DFT results

(10$\bar{1}$1) Ca1 P2 Zn2 surface in P$\bar{3}$m1, slab thickness = 9.2 Å by HSE06@PBE => ionization potential (IP) 5.4 eV [expt.: Ca1 P2 Zn2 (P-3m1): ionisation energy 5 eV (powder, photoelectron yield spectroscopy)]
(010) Cd1 Cu2 S1 Se3 Si1 surface in Cm, slab thickness = 4.0 Å by HSE => ionization potential (IP) 6.1 eV
ordered HfS$_{1.5}$Se$_{0.5}$ in P2$_{1}$/m, sheet, 3 layers thick by rVV10 => ionization potential (IP) 6.1 eV
Bi3GaO6 in P21/c, (001) surface, 8.1 Å film by HISS+SOC => ionization potential (IP) 6.2 eV
(110) Cl1 O2 Sb1 Sr1 surface in P2$_{1}$/m, slab thickness = 10.5 Å by r2SCAN+rVV10 => ionization potential (IP) 6.2 eV
(010) Bi1 Cu1 S2 surface in Fdd2, slab thickness = 9.7 Å by r²SCAN (remark: doubtful: the cells may differ in a second way, such as a distortion that only some of them made, so their differences needn't come from the stated change) => ionization potential (IP) 4.6 eV
(010) Mg2 O3 Zn1 surface in Cmmm, slab thickness = 12.7 Å by r²SCAN => ionization potential (IP) 4.5 eV
WMoSSe3, neutral Se vacancy (site 1 of 3) in a sheet, 36-atom cell by optB88-vdW (remark: doubtful) => ionization potential (IP) 5.8 eV
(100) Bi2 O2 Se1 surface in C2/c, slab thickness = 4.1 Å by vdW-DF2 => ionization potential (IP) 4.7 eV [expt.: Bi2 O2 Se1 (I4/mmm): ionisation energy 5.1 eV (n-type, valence band level)]
Mg1 P1 Se3, sheet by SCAN+rVV10 => ionization potential (IP) 6.3 eV
(010) ordered MgS$_{0.5}$Se$_{0.5}$ surface in Pmmn, slab thickness = 5.3 Å by GGA-PBEsol => ionization potential (IP) 5.3 eV
P1 S3 Zn1, sheet by HSE => ionization potential (IP) 7.1 eV